DFT results

With DFT (r2SCAN), we obtain for SrIn$_4$ intermetallic (I4/mmm) (with the lattice vectors of KIn$_4$) (remark: without LO-TO splitting) a maximum zone-center phonon frequency (no LO-TO splitting) of 153 cm-1.
Calculations on Hf2ZnN (P63/mmc) (at 3 GPa) with DFT (r2SCAN) (remark: without LO-TO splitting) yield a maximum zone-center phonon frequency (no LO-TO splitting) of 554 cm-1.
Calculations on Ru$_7$Rh intermetallic (Fmm2) with DFT (LDA) yield a DOS near E$_F$ (about ±0.2 eV) of 0.777 states/eV per atom.
Calculations on InB$_4$PSb$_2$As$_2$ (P1) with DFT (PBEsol) (remark: doubtful) yield a static relative permittivity of 14.8.
Calculations on TiPt$_4$Al$_3$ intermetallic (P4/mmm) with hybrid DFT (HSE06) yield a V/N of 14.7 Å³/atom.
With DD-r²SCANH, we obtain for lithium copper sulfide (LiCuS) (F$\bar{4}$3m) a calculated minimum direct band gap of 2.360 eV.
Calculations on Ag$_3$NbS$_3$Se (R3m) with r²SCANh+SOC yield a calculated minimum direct band gap of 2.756 eV.
Calculations on HfNi4Ga (Cmmm) with DFT (r2SCAN) yield a D$_{calc}$ of 10.40 g cm⁻³, an avg. NN distance r$_{NN}$ of 2.425 Å, a lattice parameter a of 4.782 Å, a b lattice parameter of 8.093 Å, a lattice constant c of 3.985 Å and a Hf-site bond length averaged over the 18 nearest neighbours of 2.971 Å.
With DFT (PBEsol), we obtain for Li$_6$NI$_3$ (P$\bar{3}$m1) a wavenumber of the lowest-lying optical phonon at the Brillouin zone centre (negative if imaginary) of 44.29 cm-1, a one-third of the trace of the high-frequency dielectric tensor of 4.750, a directionally averaged long-wavelength refractive index of 2.179 and a birefringence n$_∥$ − n$_⊥$ relative to the optic axis of 0.018.
Calculations on NbW2MoSi8 (Cmmm) with hybrid DFT (HSE06) yield a calculated band-gap energy of 0.00 eV.
Calculations on Ag$_3$TaS$_3$Se (R3m) with rMS-RPBEl yield an electron effective mass m* of 0.50 m_e.
Calculations on CuAgCdSnSTe$_3$ (P1) with PET-OMat-S (machine-learned potential) yield a formation energy from the elements of -0.26 eV/atom.
Calculations on calcium oxide (CaO$_2$) (Pna2$_1$) ((001) in-plane biaxial strain of -1%) with BLYP yield a strain-induced change in total energy of 1.356 meV atom⁻¹ and an avg. in-plane stress (+ = tension) of -1.528 GPa.
Calculations on TeSe$_7$O$_{18}$ (R3) with DFT (r2SCAN) yield a calculated band-gap energy of 2.06 eV.
With GFN1-xTB (tight binding), we obtain for V$_3$C$_2$N (Immm) ((001) in-plane biaxial strain of +1.5%) (remark: without LO-TO splitting) a maximum zone-center phonon frequency (no LO-TO splitting) of 508 cm-1.
With WC, we obtain for rubidium platinum sulfide (Rb$_2$PtS$_2$) (Immm) a V/N of 25.7 Å³/atom. Experiment gives it a volume of 26.33 Å³/atom (diffraction).